Computed values

Crystal	Space group	System	observed	Method	Remark	Result
Ru3Ag2Co3	#156	with the lattice vectors of Co3Ag2Cu3	-	GGA-PBEsol	doubtful	frequency of the lowest Γ-point optical mode (negative values denote imaginary frequencies) 47.21 cm^-1
NiSi2	Fm-3m	+2% biaxial strain in the (001) plane, other dimensions held	unstrained NiSi2 (Fm-3m): resistivity 50 μΩ cm (approximate)	GGA-PBEsol	-	intrinsic resistivity at 300 K 11.2 μΩ-cm
Y2NiZn	Fm-3m	-	-	BLYP	-	mean density of states in a window of roughly ±0.2 eV centred on EF 0.651 states/eV per atom; mean Fermi velocity ⟨vF⟩ 4.310 10⁵ m/s
magnesium metasilicate	#72	under +1.12% shear between [001] and [010]	-	PET-OMat-S (machine-learned potential)	-	frequency of the lowest Γ-point optical mode (negative values denote imaginary frequencies) 23.61 cm^-1
Sr2LiNa3O4	#8	+2% (100) biaxial strain, out-of-plane dimension fixed	-	HSE	-	theoretical bandgap energy 4.20 eV
Zr2SSe3	C2/m	-	-	r²SCAN	doubtful: it includes the strain energy of another functional's geometry	E_f -1.64 eV/atom
PbRhMnTi	#216	-	-	HSE	-	G_Hill 98.25 GPa; VRH Young's modulus 250.7 GPa; stiffness matrix element C11 297.9 GPa; stiffness matrix element C12 130.6 GPa; stiffness matrix element C44 109.4 GPa; ν_VRH 0.276
ZnCdMg2Se4	#8	biaxially strained by +1.6% in the (001) plane	-	GGA-PBEsol	-	frequency of the lowest Γ-point optical mode (negative values denote imaginary frequencies) 43.77 cm^-1; ε∞ (isotropic average) 5.963; zero-frequency electronic refractive index (directional average) 2.442
MgZrCuAg	F-43m	-	-	HISS+SOC	-	mean density of states in a window of roughly ±0.2 eV centred on EF 0.372 states/eV per atom; mean Fermi velocity ⟨vF⟩ 5.738 10⁵ m/s
Mn2SrSb2	#164	biaxially strained by -2% in the (0001) plane	-	HSE	not the ground state; doubtful: it relaxed to a cell whose proportions differ from the given one's by over 8%	theoretical bandgap energy 0.00 eV
InAl2P3	I-4m2	-	-	TPSS	-	theoretical bandgap energy 1.64 eV
half-Heusler PtMgSb	-	-	-	PET-OMAD-S (machine-learned potential)	-	volume 20.6 Å³ per atom
tetragonal barium metaplumbate	#140	biaxially strained by -1% in the (100) plane	unstrained BaPbO3 (C2/m): volume 15.47 Å³/atom (diffraction)	optPBE-vdW	-	volume 16.3 Å³ per atom
YCu3Ge	P4mm	-	-	HSE	-	theoretical bandgap energy 0.00 eV
HfSn3S7Se	P3m1	-	-	DFT-LDA	-	hole effective mass mh* harmonically averaged over directions 0.521 m₀
Zn4PbSSe4	#119	-	-	r²SCAN	-	E_f -0.74 eV/atom